{"compound": "AgCuGeF₆", "space_group": "#163", "method": "r²SCAN", "remark": "has imaginary modes; without LO-TO splitting", "highest zone-center phonon [cm-1]": 609}
{"compound": "Bi₃AsS₆", "space_group": "#36", "method": "r2SCAN+rVV10", "remark": "without LO-TO splitting", "highest zone-center phonon [cm-1]": 350}
{"compound": "Ba2Ca2BiSbSe", "space_group": "I4mm", "method": "r2SCAN+rVV10", "remark": "without LO-TO splitting", "highest zone-center phonon [cm-1]": 343}
{"compound": "CuInSnS4", "space_group": "Imma", "method": "r²SCAN", "remark": "without LO-TO splitting", "highest zone-center phonon [cm-1]": 353, "expt.": "CuInSnS4 (alloy, Fd-3m): highest zone-centre phonon 353 cm⁻¹ (Raman)"}
{"compound": "AgMnF₆", "space_group": "#2", "method": "r2SCAN+U", "remark": "without LO-TO splitting", "highest zone-center phonon [cm-1]": 639}
{"compound": "Eu(SO4)(OH)", "space_group": "P21/c", "method": "r²SCAN", "remark": "without LO-TO splitting", "highest zone-center phonon [cm-1]": 3676}
{"compound": "Sr₃Ta₆Si₄O₂₆", "space_group": "#189", "method": "r²SCAN", "remark": "without LO-TO splitting", "highest zone-center phonon [cm-1]": 1158}
{"compound": "Ga₅P₃Te₃", "space_group": "#25", "method": "r2SCAN+rVV10", "remark": "without LO-TO splitting", "highest zone-center phonon [cm-1]": 378}
{"compound": "CsGdP₄O₁₂", "space_group": "#14", "method": "r²SCAN", "remark": "without LO-TO splitting", "highest zone-center phonon [cm-1]": 1322}
{"compound": "BaGe2P2", "space_group": "P42mc", "method": "r²SCAN", "remark": "without LO-TO splitting", "highest zone-center phonon [cm-1]": 361}
{"compound": "BaSr₁₁Al₄O₁₆F₄", "space_group": "#89", "method": "r²SCAN", "remark": "without LO-TO splitting", "highest zone-center phonon [cm-1]": 817}
{"compound": "SrFe(CO₃)₂", "space_group": "#2", "method": "r2SCAN+U", "remark": "without LO-TO splitting", "highest zone-center phonon [cm-1]": 1455}
{"compound": "rocksalt CaTe", "method": "r2SCAN+rVV10", "remark": "without LO-TO splitting", "highest zone-center phonon [cm-1]": 163}
{"compound": "Ba₂NdSbO₆", "space_group": "#148", "method": "r²SCAN", "remark": "without LO-TO splitting", "highest zone-center phonon [cm-1]": 741}
{"compound": "MgC₂S₂O₆F₆", "space_group": "#148", "method": "r2SCAN+rVV10", "remark": "without LO-TO splitting", "highest zone-center phonon [cm-1]": 1248}
{"compound": "K2Zn2Si8O19", "space_group": "C2", "method": "r²SCAN", "remark": "without LO-TO splitting", "highest zone-center phonon [cm-1]": 1193}